With DFT (r2SCAN), we obtain for orthorhombic Sr2Ni3AuZn4 in Amm2, orthorhombic an atomic volume of 18 Å^3/atom.

Calculations on tetragonal ordered Mg0.5Cd0.5O in I-42d, tetragonal with r2SCAN+D3(BJ)-ATM yield a CBM effective mass of 0.27 m0.

Calculations on hexagonal CaNiSi2 in P6_3/mmc, hexagonal with MACE-MPA-0 (machine-learned potential) yield a C44 of 42.76 GPa, a Poisson's ratio (Voigt–Reuss–Hill average) of 0.274, a longitudinal wave velocity of the polycrystalline aggregate of 6.536 km s⁻¹, a S-wave velocity of the polycrystalline material of 3.648 km s⁻¹ and a Debye temperature Θ_D from the average sound velocity of 466.6 K.

With HSE06+D3(BJ), we obtain for InAl2Se3 in C2/m an atomic volume of 25 Å^3/atom.

Calculations on monoclinic Sr2CuAgAl4Si2 in C2, monoclinic with SG4 yield a formation energy from the elements of -0.3 eV per atom.

Calculations on monoclinic CaFeS2O8 in C2/m, monoclinic with B3LYP yield a magnetization M of 0.3 μB per atom.

Calculations on ZrTe in P4/nmm with DFT-PBEsol yield a C44 of 31.60 GPa, a Poisson's ratio (Voigt–Reuss–Hill average) of 0.222, a longitudinal wave velocity of the polycrystalline aggregate of 3.959 km s⁻¹, a S-wave velocity of the polycrystalline material of 2.367 km s⁻¹ and a Debye temperature Θ_D from the average sound velocity of 270.9 K.

Calculations on monoclinic PtAl in C2/m, monoclinic with DFT (LDA) (remark: doubtful: it includes the strain energy of another functional's geometry) yield a formation energy from the elements of -1.0 eV per atom. In experiments on PtAl (P213), the formation enthalpy is -47.95 kcal/mol (298 K).

Calculations on CuCd2InSe4 in Cm (+2% biaxial strain in the (010) plane, other dimensions held) with r2SCAN+rVV10 yield an energy difference ΔE with respect to the unstrained lattice of 8.028 meV/atom and a mean in-plane stress (negative in compression) of 2.348 GPa.

Calculations on cubic Sc3NbO in Pm-3m, cubic with N12-SX yield a mean density of states in a window of roughly ±0.2 eV centred on E_F of 0.815 states/eV per atom.

Calculations on orthorhombic TiCuB in Cmcm, orthorhombic with hybrid DFT (HSE06) yield a B_0 of 187 GPa.

Calculations on monoclinic Sr4ZnCdBi4 in Cm, monoclinic ((001) biaxial strain, ε = +1.2%) with r2SCAN+rVV10 yield an atomic volume of 34 Å^3/atom.

Calculations on hexagonal Ni3In2Au in P6/mmm, hexagonal with DFT-PBEsol yield a mean density of states in a window of roughly ±0.2 eV centred on E_F of 0.805 states/eV per atom, an isotropic shear modulus μ (Hill approximation) of 46.23 GPa, a Young's modulus (Voigt–Reuss–Hill average) of 123.8 GPa, a C11 of 204.2 GPa, a C12 of 124.9 GPa and a C13 of 69.31 GPa.

Calculations on orthorhombic Ti3Mo5 in Cmmm, orthorhombic with DFT-PBEsol yield a lowest q = 0 optical phonon frequency ν_opt (minus sign if imaginary) of 143.3 cm-1, an electron-phonon coupling parameter of 0.861 and a conduction-electron mean free path at room temperature of 3.248 nm.

Calculations on rhombohedral Zr2CrFe3 in R-3m, rhombohedral with DFT-PBEsol (remark: not the ground state) yield a mean density of states in a window of roughly ±0.4 eV centred on E_F of 1.181 states/eV per atom, a DOS spin polarization near E_F of -15.12 %, an isotropic shear modulus μ (Hill approximation) of 62.47 GPa, a Young's modulus (Voigt–Reuss–Hill average) of 169.1 GPa, a C11 of 314.4 GPa and a C12 of 144.0 GPa.

Calculations on tetragonal ZrTi2CuO in I4/mcm, tetragonal with DFT (r2SCAN) yield a basal-plane ρ_e-ph at room temperature of 107.0 micro-ohm cm, a phonon resistivity ρ_ph parallel to c at room temperature of 69.20 micro-ohm cm, an electron-phonon coupling parameter of 0.570 and a conduction-electron mean free path at room temperature of 1.812 nm.

Calculations on InAlAsBi in P2221 (on the lattice of InAlAsSb) with r2SCAN+D3(BJ) yield a calculated band-gap energy of 0.0 eV.

With DFT (r2SCAN), we obtain for Cd3SeSTe in C2221 a hole eff. mass (directional harmonic avg.) of 0.255 m0, an ω_max(Γ) of the simulation cell of 262.4 cm-1 and a ΔE_mix vs. I-4m2 Cd3Se2Te and I-4m2 Cd3S2Te of 0.500 meV/atom.

With hybrid DFT (HSE06), we obtain for trigonal ordered Si0.5Ge0.5 in P3m1, trigonal (P = 4.5 GPa) (remark: without LO-TO splitting) a top zone-centre optical mode of 441 cm-1. Measurements on Si0.5Ge0.5 (diamond-type random alloy, Fd-3m) find a highest zone-centre phonon of 490 cm⁻¹ (film, 300 K, Raman scattering).

With PET-OMat-S (machine-learned potential), we obtain for tetragonal Nb3NiMo4 in P4/mmm, tetragonal a lowest q = 0 optical phonon frequency ν_opt (minus sign if imaginary) of 62.23 cm-1.

With BEEF-vdW, we obtain for tetragonal PtNi2Ge3 in P4/mmm, tetragonal a mean density of states in a window of roughly ±0.2 eV centred on E_F of 0.558 states/eV per atom.

With PET-OMat-S (machine-learned potential), we obtain for tetragonal ScHfAl in P4/nmm, tetragonal a formation energy from the elements of -0.2 eV per atom.

Calculations on hexagonal Sc3O in P6_322, hexagonal with r2SCAN-L yield a mean density of states in a window of roughly ±0.2 eV centred on E_F of 1.361 states/eV per atom.

With GFN1-xTB (tight binding), we obtain for trigonal In2Al2NP3 in P3m1, trigonal an atomic volume of 22 Å^3/atom.